EAM (force field) gives Co5Ni3 in Cmmm a V/N of 11.1 Å3/atom. rev-vdW-DF2 predicts that P$_{4}$SO$_{7}$ in P$\bar{1}$, No. 2 has a calculated bandgap of 3.78 eV. Experimentally, Cs2PoI6 (Fm-3m) has a volume of 45.52 Å³/atom (diffraction). PBEsol gives Cs$_{2}$PoI$_{6}$ in Fm$\bar{3}$m, No. 225 a V/N of 44.7 Å3/atom. SCAN gives VNiGe in P$\bar{6}$m2, No. 187 a calculated bandgap of 0.00 eV. PET-OMat-S (machine-learned potential) gives Hf$_{3}$ZrFe$_{4}$ in P4/mmm, No. 123 a G$_{Hill}$ of 78.94 GPa, an E$_{Hill}$ of 204.3 GPa, a C11 of 316.8 GPa, a C12 of 88.83 GPa, a C13 of 89.67 GPa and a C33 of 316.2 GPa. PBEsol gives Hg$_{8}$SeTe$_{7}$ in Fmm2, No. 42 a formation enthalpy of -0.13 eV atom⁻¹. TASK gives ZrPtS$_{4}$ in P2/m, No. 10 (remark: doubtful) a hole effective mass (harmonic mean over directions) of 0.705 m0. HSE06@PBE gives Mg$_{5}$SeTe$_{4}$ in I$\bar{4}$, No. 82 a calculated minimum direct energy gap of 3.179 eV. PET-MAD-S 1.6 (machine-learned potential) gives Hf2RhPd3 in P4mm a compression modulus of 162 GPa. PBEsol gives orthorhombic CaCePd2As2 in Pnnm, #58 a V/N of 20.3 Å3/atom. PET-OMat-S (machine-learned potential) predicts that Cr$_{2}$NiAg in P4/mmm, No. 123 has a G$_{Hill}$ of 76.63 GPa, an E$_{Hill}$ of 202.6 GPa, a highest Γ-point phonon frequency of the simulation cell of 283.3 1/cm and a Hill-averaged Poisson ratio of 0.322. HSE06 predicts that MgZn$_{3}$STe$_{3}$ in Amm2, No. 38 (uniaxially strained by +2% along [100], zero transverse strain) has a calculated bandgap of 1.40 eV. r2SCAN gives TiNb4C4 in I4/m (+2% uniaxial strain along [110]) a calculated bandgap of 0.00 eV. BEEF-vdW gives Ag$_{3}$In$_{2}$ in P$\bar{3}$m1, No. 164 (remark: doubtful: it includes the strain energy of another functional's geometry) a formation enthalpy of 0.05 eV atom⁻¹. PET-OMAD-S (machine-learned potential) gives YTi$_{2}$S$_{4}$I in P4/mmm, No. 123 (-1% isotropic strain within the (001) plane) a V/N of 24.3 Å3/atom. PBEsol gives Rh$_{7}$Si in Fm$\bar{3}$m, No. 225 a Hill-averaged Poisson ratio of 0.273, a polycrystalline P-wave velocity of 6.487 km/s, an aggregate shear-wave velocity V$_{S}$ of 3.627 km/s and a θ$_{D}$^el of 507.3 K. LDA gives Co$_{4}$Pt$_{5}$Cu in P4/mmm, No. 123 a compression modulus of 267 GPa. PBEsol gives HfZr$_{2}$VN$_{4}$ in Cm, No. 8 (+1.5% uniaxial deformation along [100]) a D(E) averaged from about 0.4 eV below to about 0.4 eV above E$_{F}$ of 0.414 states/eV per atom, a largest atomic spin magnetic moment of 0.946 μB, a strain-induced change in total energy of 2.743 meV per atom and a uniaxial stress (+ tensile, − compressive) of 5.450 GPa. As measured, FeTeCl7 (P1) has a = 6.539, b = 8.388, c = 9.966 Å (X-ray diffraction, on the paper's own axes). r²SCAN+D3(BJ) predicts that FeTeCl$_{7}$ in P1, No. 1 has an a-axis length of 6.442 Å, a b-axis length of 8.279 Å, a lattice constant c of 9.807 Å, a calculated density of 2.836 g cm⁻³, an average nearest-neighbor distance of 2.246 Å and a d$_{min}$(Cl–first shell) of 2.138 Å. PBEsol predicts that Mn2Li5Ga in Pbam has a lowest ω$_{opt}$(Γ) (< 0 if imaginary) of 19.77 1/cm. PBEsol predicts that Cd$_{3}$MnS$_{3}$Se in Amm2, No. 38 has a formation enthalpy of -0.54 eV atom⁻¹. MACE-MPA-0 (machine-learned potential) gives KAsTe$_{3}$ in Immm, No. 71 (remark: doubtful: it relaxed to a cell whose proportions differ from the given one's by over 8%) a formation enthalpy of -0.30 eV atom⁻¹. PET-MAD-S 1.6 (machine-learned potential) gives Ti$_{2}$VNi$_{3}$ in R$\bar{3}$m, No. 166 (+1% uniaxial deformation along [1$\bar{1}$00]) a strain-induced change in total energy of 0.919 meV per atom and a uniaxial stress (+ tensile, − compressive) of 2.360 GPa. r2SCAN gives Al$_{3}$In$_{2}$As$_{2}$Sb$_{3}$ in Cm, No. 8 a hole effective mass (harmonic mean over directions) of 0.158 m0. PBEsol predicts that Cr$_{3}$GaC$_{2}$ in P6$_{3}$/mmc, No. 194 (remark: without LO-TO splitting) has a highest optical phonon frequency at Γ of 685 1/cm. HSE06 predicts that Ag3CuSe2 in R32 has a calculated bandgap of 0.54 eV. PET-OMat-S (machine-learned potential) predicts that Pd$_{6}$CuIn$_{2}$ in C2/m, No. 12 has a formation enthalpy of -0.37 eV atom⁻¹. In the lab, unstrained Y2O3 (Ia-3) shows a volume of 15.07 Å³/atom (298 K, diffraction). r2SCAN gives Gd2S3-type yttria (-1% uniaxial deformation along [010]) a V/N of 12.7 Å3/atom. PBEsol predicts that Bi2CF2 in P-3m1 has a formation enthalpy of -0.60 eV atom⁻¹. PBEsol predicts that potassium hexabromostannate (K$_{2}$SnBr$_{6}$) in Fm$\bar{3}$m, No. 225 (lattice parameters set to K$_{2}$SnCl$_{6}$ values) (remark: doubtful) has a hole effective mass (harmonic mean over directions) of 0.776 m0. r2SCAN gives Sr$_{3}$CaNi$_{4}$O$_{8}$ in Pm, No. 6 a magnetic moment per atom of 0.50 μB/atom. LDA gives Ni$_{6}$CuGe in P$\bar{6}$m2, No. 187 a D(E) averaged from about 0.2 eV below to about 0.2 eV above E$_{F}$ of 1.401 states/eV per atom, a spin polarization P close to the Fermi level of -27.09 % and a largest atomic spin magnetic moment of 0.196 μB.